formula	space group	case	expt.	theory	remark	cell volume per atom [Å^3/atom]
tetragonal ordered Sc₀.₆Al₀.₄N	#139	-	-	vdW-DF2	-	11.1
SnO2	C2/c	-	SnO2 (P42/mnm): volume = 11.91 Å³/atom (diffraction)	rigid-ion Morse (force field)	-	16.8
TiSiO4	Pmma	-	-	PBEsol	-	20.6
B20 CoSi	#198	biaxially strained by -3% in the (001) plane	-	GFN1-xTB (tight binding)	-	11.1
orthorhombic SnWO₅	#31	biaxially strained by -2% in the (001) plane	-	SevenNet-0 (machine-learned potential)	doubtful	14.4
monoclinic ordered Cd₀.₅Zn₀.₅MoO₄	#3	biaxially strained by +0.8% in the (100) plane	-	PET-OMat-S (machine-learned potential)	-	12.4
tetragonal Sn₂CO₂	#119	at 3 GPa	-	LDA	-	13.7
CdHg2Se3	C222	-	-	Stillinger-Weber (force field)	-	28.0
Sr2OF2	Cmmm	-	-	r2SCAN	-	17.0
tetragonal Sr₂VMnO₆	#123	-	-	CHGNet 0.3.0 (machine-learned potential)	-	11.9
trigonal ordered Si₀.₁₂₅Ge₀.₈₇₅	#156	under uniaxial strain of -1.5% in the [0001] direction	-	PBEsol	-	22.3
C15 ZrMo₂	-	under uniaxial strain of -1.6% in the [110] direction	unstrained ZrMo2 (Fd-3m): volume = 17.92 Å³/atom (diffraction)	PBEsol	-	17.7
L10 CoPt	P4/mmm	spins alternating (110) planes	CoPt (P4/mmm): volume = 13.34 Å³/atom (diffraction)	PBEsol	-	12.5
orthorhombic Mo₂PtAg	#25	under uniaxial strain of +1% in the [001] direction	-	PBE	-	15.9
orthorhombic RuB₂	-	biaxially strained by +1.6% in the (001) plane	unstrained RuB2 (Pmmn): volume = 8.97 Å³/atom (diffraction)	MACE-MPA-0 (machine-learned potential)	-	9.1
alpha-WO₃	#129	biaxially strained by -0.5% in the (100) plane	unstrained WO3 (P4/nmm): volume = 13.83 Å³/atom (diffraction)	r2SCAN	-	13.9